DFT (PBE) run on LaGdCuO4 [I4mm], -1.5% biaxial strain in the (001) plane finished: net magnetic moment μ = 0.99 μB per atom
PBE+U run on Tb5Gd3Ni2Ag2 [F-43m] finished: a-axis lattice constant = 13.45 angstrom
optB88-vdW run on orthorhombic Nb2 P3 Ta1 [Immm, orthorhombic] finished: mean atomic volume = 16.5 A^3/atom
DFT (PBE) run on orthorhombic Nb1 O8 Sc2 Ta1 [Immm, orthorhombic] finished: mean atomic volume = 12.1 A^3/atom
DFT-LDA run on monoclinic Al1 Ga4 In1 Sb6 [Cm, monoclinic], (001) in-plane biaxial strain of -1.5% finished: mean atomic volume = 28.3 A^3/atom
DFT (PBEsol) run on orthorhombic Ge1 O6 Si2 [C222, orthorhombic], (100) in-plane biaxial strain of +2% (remark: doubtful) finished: strain-induced change in total energy = 5.722 meV per atom
MACE-MPA-0 (machine-learned potential) run on YTaO4 [Cmmm] finished: mean atomic volume = 13.6 A^3/atom; vs lab value: YTaO4 (P2/c): volume = 12.22 Å³/atom (diffraction)
GW (G₀W₀@PBE) run on Na2AuP [Cmcm], +0.5% uniaxial strain along [001] finished: calculated band gap = 0.56 eV
DFT (PBEsol) run on WC-type molybdenum mononitride [P-6m2, hexagonal], (10-10) in-plane biaxial strain of -2% (remark: without LO-TO splitting) finished: highest phonon wavenumber at q = 0 (without LO–TO splitting) = 545 cm-1
PBE+U run on hexagonal Cd1 Cr3 Mg1 O8 [P63mc, hexagonal] finished: net magnetic moment μ = 0.46 μB per atom
BLYP run on orthorhombic Bi1 O7 Ta1 Y2 [Imma, orthorhombic] (remark: doubtful: it includes the strain energy of another functional's geometry) finished: enthalpy of formation = -2.98 eV atom⁻¹
rev-vdW-DF2 run on tetragonal Ge1 O2 Sn1 [P4/nmm, tetragonal] finished: directional harmonic mean hole mass ⟨1/mh*⟩⁻¹ = 1.076 m_0
DFT (PBE) run on monoclinic Mo1 Nb1 W2 [Pm, monoclinic] (remark: doubtful: it includes the strain energy of another functional's geometry) finished: energy relative to the ordered P2/m structure = 0.637 meV per atom
DFT (PBE) run on L12 lanthanum tristannide [Pm-3m, cubic], +2.25% uniaxial deformation along [001] (remark: doubtful) finished: average DOS within approximately ±0.2 eV of the Fermi level = 0.628 states/eV per atom, average Fermi velocity = 5.810 10⁵ m/s
r2SCAN meta-GGA run on YIn5N6 [P-3m1] finished: calculated Eg (direct) = 0.863 eV
PET-OMat-S (machine-learned potential) run on orthorhombic Ge1 Si1 [Pmma, orthorhombic], (001) in-plane biaxial strain of -1% finished: mean atomic volume = 21.7 A^3/atom